Computed values

When HfTiGe in P4/nmm (under biaxial strain of +3% in the (110) plane) is calculated with M06-SX, the calculated energy band gap is 0.00 eV.

We ran HSE06 on PtSeO4 in Cmcm (P = 7.5 GPa) and found that its calculated energy band gap is 1.93 eV.

We ran r2SCAN on KAsTi2O6 in Amm2 (P = 6 GPa) and found that its hole effective mass (harmonic mean over directions) is 1.636 m₀.

When Hf3InN in Pm-3m is calculated with PET-OMAD-S (machine-learned potential), the polycrystalline longitudinal sound velocity is 4.142 km s⁻¹, the polycrystalline transverse sound velocity is 2.057 km s⁻¹ and the Debye temperature ΘD from the average sound velocity is 266.2 K.

We ran PBEsol on FeCu9Zn2 in P4/mmm and found that its volume is 11.8 A^3/atom.

When Ag2CoSiTe4 in I-42m (under biaxial strain of +0.8% in the (001) plane) is calculated with r2SCAN, the εzz (z normal to the (001) plane) is -0.968 %.

When Mg2Pb5S5Se2 in Cm is calculated with r2SCAN, the crystal density is 6.683 g/cm³, the average distance from each atom to its closest neighbor is 2.758 Å, the lattice parameter a is 18.14 Å, the unit cell dimension b is 4.087 Å, the c is 10.07 Å and the β (conventional cell) is 110.9 deg.

We ran r2SCAN on Sn4BiAs2 in P1 (remark: doubtful: it includes the strain energy of another functional's geometry) and found that its formation energy from the elements is 0.03 eV atom⁻¹.

When Sc2Nb2Fe2SiGe3 in Cm (under biaxial strain of +0.75% in the (100) plane) is calculated with HSE06, the D(E) averaged from about 0.2 eV below to about 0.2 eV above EF is 0.442 states/eV per atom, the strain-induced change in total energy is 1.528 meV atom⁻¹ and the half-trace of the in-plane stress tensor (compression negative) is 2.093 GPa.

We ran PBEsol+SOC on Mn2NiO8 in P-3 (spins parallel) and found that its largest local spin magnetic moment μ_spin is 1.213 μB and its magnitude of the largest atomic orbital magnetic moment is 0.117 μB.

We ran rVV10 on As5P3 in P1 (P1 ordered phase, 58% dissimilar pairs) and found that its E − E(P1 order, 75% unlike pairs) is -10.09 meV atom⁻¹.

When zinc sulfide (ZnS) in P42/mnm is calculated with rVV10 (remark: doubtful: it includes the strain energy of another functional's geometry), the formation energy from the elements is -0.88 eV atom⁻¹. Experiment gives ZnS (F-43m) a formation enthalpy of -206 kJ/mol (298 K, thermochemical tables).

We ran HSE06 on Ba4SbTe2Br in I4/mmm and found that its volume is 43.1 A^3/atom.

We ran M06-HF on Bi2YS4Cl in C2/m and found that its calculated energy band gap is 6.92 eV.

When NaNi2AlSe4 in I-42m is calculated with WC, the calculated energy band gap is 0.00 eV.

We ran SevenNet-0 (machine-learned potential) on ErPtO2 in R-3m (remark: without LO-TO splitting) and found that its highest optical phonon frequency at Γ is 653 cm-1.

When MoMnAs in P-43m is calculated with PBEsol, the formation energy from the elements is 0.02 eV atom⁻¹.

When NiAu3In in I4mm (at 5 GPa) is calculated with LDA, the D(E) averaged from about 0.2 eV below to about 0.2 eV above EF is 0.535 states/eV per atom.

When TiCoIrCu in P4222 (same cell size and shape as TiCoIrAl) is calculated with N12, the magnetization M is 0.12 μ_B/atom.

When AlAsSe in P21/m is calculated with HSE06+D3, the calculated lowest direct bandgap is 1.884 eV, the shear modulus (VRH average) is 10.28 GPa, the VRH-averaged elastic modulus E is 25.58 GPa and the Hill-averaged Poisson ratio is 0.243.

When Cs4Au2SbP in Amm2 is calculated with TM, the hole effective mass (harmonic mean over directions) is 0.988 m₀.

We ran OFR2 on Fe3Co4Sn2 in P-3m1 (remark: doubtful: it includes the strain energy of another functional's geometry) and found that its formation energy from the elements is -0.01 eV atom⁻¹.

When tungsten digermanide (WGe2) in I4/mmm (under biaxial strain of -2.4% in the (110) plane) is calculated with r2SCAN, the lattice parameter a is 3.298 Å, the c is 7.985 Å, the crystal density is 12.60 g/cm³, the average distance from each atom to its closest neighbor is 2.619 Å, the minimum distance from Ge to its nearest neighbors is 2.609 Å and the largest Ge–ligand distance in the first coordination shell is 2.744 Å. Measurements on WGe2 (β, MoSi2 type, I4/mmm) find a = 3.32, c = 8.192 Å (synthesised at high pressure). Measurements on unstrained WGe2 (MoSi2 type, I4/mmm) find a density of 12.1 g/cm³ (X-ray density, Ge-rich limit of homogeneity range, X-ray powder diffraction).

When BaCo6As2 in P4/mmm (+2.4% biaxial strain in the (001) plane) is calculated with MGGAC, the magnetization M is 1.17 μ_B/atom.